We ran hybrid DFT (HSE06) on UAlBa2O6 (Fm-3m, no. 225) and found that its calculated energy band gap is 4.19 eV.

When cubic perovskite MgCsCl3 is calculated with hybrid DFT (HSE06), the calculated energy band gap is 5.61 eV. Experimentally, MgCsCl3 (P63/mmc) has a band gap of 8.5 eV.

We ran TASK on Cs5AuSn4 (P-1) and found that its calculated energy band gap is 2.26 eV.

When K2SO4 (Cmc21, no. 36) is calculated with DFT (PBE), the calculated energy band gap is 4.68 eV.

When PbCl2-type BaBrCl is calculated with hybrid DFT (HSE06), the calculated energy band gap is 5.61 eV.

When ThNaKF6 (P-3, no. 147) is calculated with hybrid DFT (HSE06), the calculated energy band gap is 9.30 eV.

We ran hybrid DFT (HSE06) on Au2ICl (I41md, no. 109) and found that its calculated energy band gap is 2.68 eV.

When Mg4N2Se (R-3m, no. 166) is calculated with r2SCANh, the calculated energy band gap is 1.65 eV.

When Cs2GeP2 (Ibam, no. 72) is calculated with DD-RSH-CAM with spin-orbit coupling, the calculated energy band gap is 2.46 eV.

We ran hybrid DFT (HSE06) on CdSbO3 (R3) and found that its calculated energy band gap is 2.23 eV.

When PtNiCs4As4 (C2/m, no. 12) is calculated with hybrid DFT (HSE06), the calculated energy band gap is 1.47 eV.

We ran r2SCAN+U on GaZnRbF6 (Imma, no. 74) (spin-paired calculation) and found that its calculated energy band gap is 4.67 eV.

When RbMnFeS3 (Pnna) is calculated with DFT (r2SCAN), the calculated energy band gap is 0.72 eV.

When Mo2KOF5 (I222, no. 23) is calculated with hybrid DFT (HSE06), the calculated energy band gap is 3.13 eV.

We ran r2SCAN+rVV10 on V2LuTl3O8 (P-3m1, no. 164) and found that its calculated energy band gap is 3.09 eV.

We ran r2SCAN+U on MnBa2SiO6 (C2/c, no. 15) and found that its calculated energy band gap is 2.40 eV.

When Hg3Tl2S4 (C2/c, no. 15) is calculated with hybrid DFT (HSE06), the calculated energy band gap is 2.32 eV. Measurements on Hg3Tl2S4 (C2/c) find an optical gap of 2.05 eV (at an unstated temperature).

When ZrPtSn (F-43m) is calculated with hybrid DFT (HSE06), the calculated energy band gap is 1.32 eV.

We ran r2SCAN+rVV10 on ScCs2Br5 (P4/mmm, no. 123) and found that its calculated energy band gap is 3.04 eV.

When Bi2TlRbO4 (C2, no. 5) is calculated with hybrid DFT (HSE06), the calculated energy band gap is 3.17 eV.

We ran hybrid DFT (HSE06) on NbCsN2 (I-42d, no. 122) and found that its calculated energy band gap is 2.67 eV.

We ran evGW0 on Cu3Y3Sb4 (I-43d, no. 220) and found that its calculated energy band gap is 0.70 eV.

When AuKS2 (P2/c, no. 13) is calculated with HSEsol, the calculated energy band gap is 2.40 eV.

We ran hybrid DFT (HSE06) on β-CaB2H8 (P42/m, no. 84) and found that its calculated energy band gap is 6.55 eV.